crystal	symmetry	case	method	remark	result	lab value
TiTaSb	I4/mmm	(100) surface, 6.0 Å film	DFT-HSE06	doubtful: it includes the strain energy of another functional's geometry	surface formation energy 1.84 J m-2	-
Hf5ZrC3N3	Amm2, orthorhombic	neutral zirconium-on-hafnium antisite defect (ZrHf) (next to 4 C and 2 N), 24-atom supercell, elemental reference states	DFT-HSE06	doubtful: it includes the strain energy of another functional's geometry	formation enthalpy 0.03 eV	-
MgLaAgIn	F-43m	-	optB86b-vdW	-	N(E) within ~0.2 eV of E_F 0.462 states/eV per atom; Fermi velocity averaged over the Fermi surface 6.133 10⁵ m/s	-
RbMnAs	P4/nmm	-	DFT-HSE06	doubtful: this method may have relaxed the cell to another structure than the given one	N(E) within ~0.4 eV of E_F 0.237 states/eV per atom; largest local spin magnetic moment μ_spin 4.099 μ_B	ordered moment = 4.05 μB (powder, for Mn, 10.6 K, neutron diffraction)
Cu3AgBi2O8	P-1, triclinic	-	DFT-PBEsol	-	average distance d_avg from Ag to the 4 nearest atoms 2.045 angstrom	-
Ta2NbAl9	I4/mmm, tetragonal	lead at the aluminum position (PbAl) (site 4 of 4), substitution level 1/36	vdW-DF	doubtful: it includes the strain energy of another functional's geometry	energy of substitution 2.89 eV	-
VCo2NiSi5	P3m1, trigonal	-	DFT-PBEsol	-	N(E) within ~0.2 eV of E_F 0.251 states/eV per atom; G_VRH 80.27 GPa; aggregate Young's modulus Y (VRH) 211.1 GPa; elastic stiffness c11 312.7 GPa; elastic stiffness c12 127.2 GPa; elastic stiffness c13 133.0 GPa	-
TaMoS4	P-6m2, hexagonal	chlorine at the sulfur position (ClS) (next to 3 Mo), substitution level 1/16	r²SCAN+D3(BJ)	-	lattice parameter a 3.255 angstrom; lattice parameter c 12.12 angstrom; average of the 3 shortest interatomic distances from the doping site 2.498 angstrom; volumetric strain based on volume per atom -0.643 %	-